First-principles data

When GeSi2C2Sn in Imm2 is calculated with PET-OMat-S (machine-learned potential) (remark: without LO-TO splitting), the ω_max(Γ) is 844 1/cm.
When TiW(010) surface in Cmmm (6.8 Å thick layer) is calculated with PBE, the density of electronic states g(E) within roughly 0.2 eV on either side of the Fermi level is 1.538 states/eV per atom.
When Zn incorporated on the Al sublattice (site 2 of 3) in Al5P3Sb2 in I-4m2 (10% Zn doping) is calculated with PBEsol, the lattice constant a is 4.006 angstrom, the lattice constant c is 29.34 angstrom, the mean distance between the dopant and its 4 nearest neighbours is 2.396 angstrom and the lattice volume change on a per-atom basis is -0.598 %.
We ran PBE on the (100) surface of Ni2Ge in Pnma (5.2 Å film) and found that its mean nearest-neighbor separation is 2.376 angstrom, its film thickness (nucleus to nucleus) is 3.909 angstrom and its shortest interatomic distance is 2.339 angstrom.
When Ru2AlGe in P4/mmm is calculated with AM05, the mean atomic volume is 13.2 Å³ per atom.
When a neutral Al vacancy defect in elpasolite (dipotassium sodium aluminum hexafluoride) (supercell of 40 atoms) is calculated with HSE06@PBE, the calculated widest DOS gap near the Fermi level EF is 5.442 eV, the calculated E_gap (HOMO-LUMO) is 3.853 eV, the total magnetic moment per cell is 3 Bohr magnetons and the largest atomic spin magnetic moment is 0.373 Bohr magnetons.
When a neutral Zr vacancy in Zr2MoRh3 in R-3m (24-atom cell, from the pure elements) is calculated with LDA (remark: doubtful: it includes the strain energy of another functional's geometry), the ΔEf is 3.82 eV.
We ran r2SCAN+rVV10 on TiSnS4 in C2/m and found that its density of electronic states g(E) within roughly 0.4 eV on either side of the Fermi level is 0.117 states/eV per atom.
We ran PBEsol on Cd2Al5(100) surface in I4/mmm (7.4 Å thick layer) and found that its surface formation energy is 0.88 J/m2.
We ran PBE on Li2Ag2Sn2Sb3As in Fmm2 and found that its density of electronic states g(E) within roughly 0.4 eV on either side of the Fermi level is 0.216 states/eV per atom and its mixing energy relative to LiAgSnSb2 and LiAgSnAs2 in the P-4m2 structure is 4.051 meV atom⁻¹.
When Pb3S2Se(110) surface in I4/mmm (11.9 Å thick layer) is calculated with PBE0@PBE, the calculated smallest direct gap is 2.168 eV.
We ran PBE on a sheet of WSTe in P-3m1 (3 layers) (remark: doubtful) and found that its ionization energy is 4.94 eV.
When Hf2NbZr3Zn6 in Cmm2 is calculated with PBEsol, the mean atomic volume is 17.2 Å³ per atom.
When SrC2N2S2 in C2/c is calculated with PBEsol, the mean atomic volume is 18.6 Å³ per atom. Experimentally, it has a volume of 19.12 Å³/atom (diffraction).
When Tl2WCl6 in Fm-3m is calculated with r2SCAN+SOC (remark: doubtful), the density of electronic states g(E) within roughly 0.4 eV on either side of the Fermi level is 0.671 states/eV per atom.
We ran PBE0@PBE on the (110) surface of GaAlN2 in P4/mmm (6.2 Å film) and found that its ionization energy is 5.40 eV.